Computed values

formula, symmetry, system, method, remark, result, experimental value
tetragonal Cu2AlBSe4, I-4, -, "strained cells' levels (r²SCAN, without spin-orbit coupling)", -, DP constant for holes 1.2 eV, -
cubic MgHg12, Im-3, -, PBEsol, -, volumetric mass density 13.50 g cm⁻³; formation energy ΔEcp relative to the most competing phases 0 meV per atom; Fermi-level density of states 0.33 per eV per atom, -
tetragonal AgMg2AlTe4, I-42m, -, HSE06, -, magnetic moment per atom 0.00 Bohr magnetons per atom, -
monoclinic Ba3SrMg4F16, Cm, -, r²SCAN, -, shear elastic modulus 34 GPa; elastic modulus (E) 87 GPa, -
tetragonal ordered In0.75Al0.25P(102) slab, I-42m, -, r²SCAN, -, γ_surf 0.80 J/m^2, -
thortveitite (scandium disilicate), -, -, HSE06, -, cell volume per atom 11.5 A^3/atom, volume 11.47 Å³/atom (diffraction)
tetragonal MgGeP2 (magnesium germanium phosphide), I-42d, -, r²SCAN's bands fitted to HSE06's (with spin-orbit coupling), -, "electronic band gap used (HSE06 hybrid functional, spin-orbit effects included) 2.11 eV", -
monoclinic Cu2CdGeSe3S, Cm, -, r²SCAN+rVV10, -, cell volume per atom 21.9 A^3/atom, -
CsHgI3, C2/m, -, HSE06, -, theoretical bandgap energy 2.78 eV, -
cubic HfOS (hafnium oxysulfide), P2_13, (210) surface plane, r²SCAN, -, γ_surf 1.14 J/m^2, -
BaMn(AsO4)2, C2/m, -, r²SCAN+U, -, maximum local magnetic moment 2.57 μB; net magnetization 0.00 T; energy gain of the FM state over the most stable alternative spin configuration -6 meV per magnetic atom, -
monoclinic CaNb2O6 (calcium metaniobate), P2_1/c, -, r²SCAN, -, B0 129 GPa, -
trigonal CoCu3Al6, P3m1, -, r²SCAN, -, "r2SCAN electron-phonon resistivity at room temperature in the lowest-resistivity direction, including any SOC correction 4.82 μΩ-cm", -
rhombohedral CaZrN2, R-3m, -, r²SCAN, -, CB to CB+1 separation ΔE at the CBM k-point 4.58 eV; minimum energy spacing between the highest and second-highest valence bands near the band edge 0.00 eV; hole effective mass in the lightest direction 0.43 m₀; highest hole effective mass in any crystal direction 0.97 m₀; absolute VBM offset between spin channels 0.00 eV; energy separation to the next band at the valence band maximum 0.00 eV, -
trigonal KNaSO4, P3m1, -, the Bethe-Salpeter equation for an X-ray absorption spectrum (on r²SCAN's bands), at one of S's 2 sites, S K-edge XANES first-peak cross section (BSE) 1.36 Mb, -
orthorhombic Mg(OH)F (magnesium hydroxyfluoride), Pnma, -, r²SCAN, -, highest principal lattice thermal conductivity (LTC) at room temperature from an r2SCAN phonon BTE calculation 14.85 W m⁻¹ K⁻¹, -